First-principles data

crystal & space group & system & functional & result & observed \\
\hline
hexagonal zinc sulfide & - & wurtzite input cell & DFT (r2SCAN) & cell volume per atom 20 Å3/atom & volume 19.81 Å³/atom (diffraction) \\
CoNi$_{2}$O$_{6}$W & R3, no. 146 & at 2 gigapascals & DFT (PBE) & largest atomic spin magnetic moment 2.384 μB & - \\